formula & symmetry & theory & volume [Å³/atom] & experiment \\
\hline
Tl3Ce2ScS6 & C2/m, #12 & r²SCAN+rVV10 & 26.3 & - \\
Sr3Zn4Ga2 & C2/m, #12 & DFT (r2SCAN) & 24.9 & - \\
VMoPt4 & P4/mmm, #123 & DFT (r2SCAN) & 14.9 & - \\
TiNiSi-type DyPdAl & - & DFT (r2SCAN) & 19.6 & - \\
KCrH4 & P-1, #2 & DFT (r2SCAN) & 13.0 & - \\
Tl2NiGeO6 & C2/m, #12 & r²SCAN+U & 11.2 & - \\
Rb2HgO & Cm, #8 & r²SCAN+rVV10 & 31.3 & - \\
(NH4)2Nd2(CO3)(C2O4)3·2H2O & P-1 & r²SCAN+rVV10 & 9.8 & - \\
Na5W14O44 & P-1, #2 & r²SCAN+U & 13.5 & - \\
Tl2SrSiO4 & Pmn21, #31 & r²SCAN+rVV10 & 18.9 & - \\
BaCu2CdF8 & I422, #97 & DFT (r2SCAN) & 14.1 & - \\
HfZrNi & Fddd, #70 & DFT (r2SCAN) & 18.0 & - \\
Na2ReF6 & P42/mnm & DFT (r2SCAN) & 14.1 & - \\
YHfGa6 & P4/mmm, #123 & DFT (r2SCAN) & 17.9 & - \\
Na2PbInCl5 & Cmc21, #36 & r²SCAN+rVV10 & 28.5 & - \\
La5MnPb3 & Pbcm, #57 & DFT (r2SCAN) & 32.4 & - \\
Sr2OSe & P4/nmm & r²SCAN+rVV10 & 24.4 & - \\
Pt9Ga2Sb & P4/mmm, #123 & DFT (r2SCAN) & 15.5 & - \\
CmSeI & Pmmn, #59 & r²SCAN+rVV10 & 36.7 & - \\
Mg2Au8Ge & Immm, #71 & DFT (r2SCAN) & 17.9 & - \\
MnPO3F·2H2O & P-1, #2 & r²SCAN+U+rVV10 & 9.2 & - \\
CeAuAl & Pnma & DFT (r2SCAN) & 22.4 & - \\
Zr3Pd4P3 & Pnma, #62 & DFT (r2SCAN) & 15.8 & volume = 15.64 Å³/atom (295 K, diffraction) \\
SrIn3 & Cmcm & DFT (r2SCAN) & 28.9 & - \\
Zr2Ta4In3C3 & C2/c, #15 & DFT (r2SCAN) & 16.3 & - \\
Fr2Li2P2S6 & C2/m, #12 & r²SCAN+rVV10 & 27.8 & - \\
MgAgZn2 & P4mm, #99 & DFT (r2SCAN) & 16.2 & - \\
Na2YPuO4 & P2/m & DFT (r2SCAN) & 14.4 & - \\
VRh3Ge2 & Imma, #74 & DFT (r2SCAN) & 13.9 & - \\
Au5Ge & Cmmm, #65 & DFT (r2SCAN) & 17.9 & - \\
PbPaWO6 & P-31c & DFT (r2SCAN) & 15.7 & - \\
AcCdIO6 & P312 & DFT (r2SCAN) & 15.3 & - \\